Calculated properties

[PBEsol] 10H-SiC [P3m1], +0.5% biaxial strain in the (10-10) plane: volume = 10.4 Å³/atom [lab value: unstrained SiC (P3m1): volume = 10.34 Å³/atom (diffraction)]
[PBEsol] MoN2 [P6_422]: volume = 20.5 Å³/atom
[HSE06+D3] H2AlCl5 [P1]: volume = 25.6 Å³/atom
[r2SCAN] Rb2LiAlF6 [P-3m1], -3% biaxial strain in the (11-20) plane: volume = 14.0 Å³/atom
[PBEsol] monoclinic Cu2SiS3, +2.4% uniaxial strain parallel to [001]: volume = 17.2 Å³/atom
[PET-OMAD-S (machine-learned potential)] RbCsS [R-3m]: volume = 40.3 Å³/atom
[HSE06] PdPtZn10 [C2/m]: volume = 14.4 Å³/atom
[HSE06] SnSiAs2 [I-42d]: volume = 24.0 Å³/atom
[r2SCAN+SOC] GaCu2BS4 [I-4], +3% uniaxial strain parallel to [100]: volume = 16.4 Å³/atom
[r2SCAN] SnCaNa2Cl6 [R3]: volume = 27.1 Å³/atom
[PBEsol] ZnMgO2 [P4/nmm], (001) biaxial strain, ε = -3%: volume = 9.3 Å³/atom
[WC] NbBa2LiO6 [Fm-3m]: volume = 13.7 Å³/atom
[TPSSh] HgCd2BeTe4 [I-42m]: volume = 31.9 Å³/atom
[rSCAN] D019 Al3Ti: volume = 15.6 Å³/atom
[PET-MAD-S 1.6 (machine-learned potential)] Sn2AgTe3 [Immm], +2% uniaxial strain parallel to [010]: volume = 30.0 Å³/atom
[HSE06] Au3RhV4 [I4/mmm] (remark: doubtful: a missing or small moment may come from starting with too little spin, or none): volume = 14.5 Å³/atom
[HSE06] ZnSrS2O8 [P-3m1]: volume = 13.4 Å³/atom
[HISS] monoclinic wolframite-type CuWO4 [P2/c] (remark: not the ground state): volume = 10.8 Å³/atom [lab value: CuWO4 (P-1): volume = 11.10 Å³/atom (diffraction)]
[r2SCAN+rVV10] NiRhW2 [Pmm2]: volume = 13.8 Å³/atom
[HSE03] LaPtAs [I41md], -1.5% biaxial strain in the (110) plane: volume = 22.3 Å³/atom
[PET-MAD-S 1.6 (machine-learned potential)] HfZrO4 [I-4m2], +1.5% biaxial strain in the (001) plane: volume = 14.4 Å³/atom
[PBEsol] W5Ta4 [P-3m1]: volume = 16.4 Å³/atom
[r2SCAN] RbCa2Cl5 [Immm]: volume = 27.2 Å³/atom
[LDA] Ti2S2SeTe [P3m1]: volume = 19.6 Å³/atom
[optB88-vdW] Al2Ag3La [Cmmm]: volume = 20.6 Å³/atom [lab value: Al2Ag3La (P6/mmm): volume = 20.21 Å³/atom (diffraction)]
[PBEsol] TlBiO4 [Cmmm] (remark: doubtful: the cells may differ in a second way, such as a distortion that only some of them made, so their differences needn't come from the stated change): volume = 14.4 Å³/atom
[GFN1-xTB (tight binding)] Ge7Sn [Cm]: volume = 25.2 Å³/atom
[MS1] CaTaGe [P4/nmm]: volume = 22.0 Å³/atom
[PBEsol] HfBaN2 [I-42d]: volume = 18.6 Å³/atom
[PET-MAD-S 1.6 (machine-learned potential)] Rb2CsAt3 [P-3m1]: volume = 59.9 Å³/atom
[PBEsol] Zr2O [P42/mnm]: volume = 15.6 Å³/atom
[r2SCAN] LiCaRuGa3 [R3m], +0.75% biaxial strain in the (0001) plane: volume = 17.7 Å³/atom